Crystal & Symmetry & Case & Theory & Remark & Result & measured \\
\hline
CsZnAs & P6_3/mmc & - & PBEsol & - & average electron effective mass 0.05 m_0 & - \\
NiCoGe4 & Cmmm & - & SevenNet-l3i5 (machine-learned potential) & doubtful: it relaxed to a cell whose proportions differ from the given one's by over 8% & frequency of the highest optical mode at Γ in the computed cell 330.1 cm-1 & - \\
Zr3Ir2PdAl3 & P-62m & - & SevenNet-l3i5 (machine-learned potential) & - & lowest optical-branch frequency at the BZ center (negative for an imaginary mode) 68.70 cm-1 & - \\
InGa2N3 & P3m1 & -1.2% biaxial strain in the (0001) plane & GFN1-xTB (tight binding) & - & V/N 14.0 A^3/atom & - \\
PdNiSn & P4/nmm & - & PBEsol & - & lowest optical-branch frequency at the BZ center (negative for an imaginary mode) 52.52 cm-1 & - \\
Cu2ZnSiS4 & Pc & +2% uniaxial strain along [100] & r²SCAN & - & cell parameter a 6.234 angstrom; unit-cell edge length b 6.337 angstrom; c lattice constant 9.626 angstrom; D_calc 3.996 g/cm3; mean nearest-neighbor separation 2.210 angstrom; shortest Zn–neighbor distance in the first coordination shell 2.327 angstrom & Cu2ZnSiS4 (Pc): a = 6.134 Å (synchrotron powder X-ray diffraction, on the paper's own axes); unstrained Cu2ZnSiS4 (orthorhombic wurtz-stannite, Pmn21): density 3.97 g/cm³ (calculated from X-ray cell) \\
InB2As3 & Imm2 & - & r²SCAN & - & D_calc 5.654 g/cm3; mean nearest-neighbor separation 2.175 angstrom; cell parameter a 3.616 angstrom; unit-cell edge length b 11.00 angstrom; c lattice constant 5.332 angstrom; average nearest-neighbor distance at the 4-coordinate In site 2.575 angstrom & - \\
rock-salt TaC & Fm-3m & +1.5% uniaxial strain along [110] & r²SCAN & doubtful & intrinsic resistivity at 300 K 21.0 micro-ohm cm & unstrained TaC (NaCl type, Fm-3m): resistivity 30 μΩ cm \\
OsP4 & C222_1 & - & PBEsol & without LO-TO splitting & highest phonon wavenumber at q = 0 (without LO–TO splitting) 536 cm-1 & - \\
CsYCdCl6 & P312 & - & HSE06 & - & ΔE_f -2.02 eV/atom & - \\
Al4N3P & P3m1 & - & HSE06 & doubtful: it includes the strain energy of another functional's geometry & ΔE_f -1.04 eV/atom & - \\
LiSi & P3m1 & - & r2SCAN+D3(BJ) & - & ΔE_f -0.12 eV/atom & LiSi (I41/a): formation enthalpy -37 kJ/mol (at 298 K, from hydrogen sorption equilibria) \\
Zn3Al & I4/mmm & - & LDA & - & lowest optical-branch frequency at the BZ center (negative for an imaginary mode) 138.2 cm-1 & - \\
Mg4IrPdGe2 & P-6m2 & - & r²SCAN & - & intrinsic resistivity at 300 K 9.9 micro-ohm cm & - \\
Na3Sr3AsSb2 & P-62m & - & vdW-DF2 & without LO-TO splitting & highest phonon wavenumber at q = 0 (without LO–TO splitting) 180 cm-1 & - \\
Nb2Pt3 & Immm & - & HSE06 & without LO-TO splitting & highest phonon wavenumber at q = 0 (without LO–TO splitting) 224 cm-1 & - \\
CoAlF6 & R-3 & - & r2SCAN+SOC & - & near-Fermi-level density of states (DOS, window half-width ≈ 0.2 eV) 0.633 states/eV per atom; maximum site-projected spin moment 3.259 μ_B; largest magnitude of the atomic orbital moment μ_L 0.194 μ_B & - \\
CrNi2PtN & P4/mmm & - & LDA & - & net spin moment 0.42 μB per atom & - \\
Ga2Ge2O7 & Fd-3m & - & r2SCAN+D3(BJ) & - & computed bandgap 1.86 eV & - \\
ordered Ga0.75Al0.25Sb & Amm2 & -1.2% uniaxial strain along [001] & HSEsol & - & computed minimum vertical band gap 0.971 eV; total energy per atom referenced to zero strain 0.838 meV per atom; uniaxial tensile stress (negative in compression) -0.781 GPa & - \\
1T-PtSe2 & - & +2.25% shear strain between [11-20] and [0001] & HSE06+D3(BJ) & doubtful: it relaxed to a cell whose proportions differ from the given one's by over 8% & near-Fermi-level density of states (DOS, window half-width ≈ 0.2 eV) 0.172 states/eV per atom; mean Fermi speed 3.945 10⁵ m/s; total energy per atom referenced to zero strain 1.775 meV per atom; shear component of the stress tensor 1.379 GPa & - \\
CaGa2P2O7 & R32 & on the lattice of CaGa2As2O7 & GW (G₀W₀@r2SCAN) & - & computed bandgap 5.77 eV & - \\
CoNiRu4 & P4/mmm & - & HSE06 & - & lowest optical-branch frequency at the BZ center (negative for an imaginary mode) 98.41 cm-1 & - \\
LiSr2CuBi2 & P-6m2 & - & vdW-DF-C09 & doubtful: it includes the strain energy of another functional's geometry & ΔE_f -0.71 eV/atom & - \\